{"compound": "tetragonal Sr2ZrTiO6", "space_group": "P4/mmm", "system": "P = 15 GPa", "method": "DFT (PBE)", "change in volume [%]": -7.593}
{"compound": "orthorhombic EuZnGe", "space_group": "Immm", "method": "r2SCAN+D3(BJ)", "density of states within about 0.2 eV of the Fermi level [states/eV per atom]": 1.303, "spin polarisation near the Fermi level [%]": 95.89, "largest spin moment on one atom [μB]": 6.469}
{"compound": "tetragonal Ca2ZrPbO6", "space_group": "P4/mmm", "method": "DFT (PBEsol)", "volume [Å³/atom]": 14.2}
{"compound": "monoclinic LaGd3O6", "space_group": "Pm", "method": "PBE+U", "remark": "doubtful", "electron effective mass [m_e]": 0.89}
{"compound": "orthorhombic Sn2Si2CGe3", "space_group": "Amm2", "method": "PET-OMat-S (machine-learned potential)", "volume [Å³/atom]": 22.1}
{"compound": "ScBN2", "space_group": "I41/amd", "system": "at 5 GPa", "method": "DFT (PBEsol)", "enthalpy relative to the P3m1 structure [meV/atom]": -86.81}
{"compound": "orthorhombic GeHf2O6", "space_group": "C222", "system": "biaxially strained by +1% in the (100) plane", "method": "DFT (PBE)", "remark": "doubtful", "hole mass (harmonic mean over directions) [m_e]": 2.789}
{"compound": "SiC", "space_group": "P3m1", "method": "DFT (PBE)", "volume [Å³/atom]": 10.7, "expt.": "SiC (24-layer polytype, R3m): volume 10.37 Å³/atom (diffraction)"}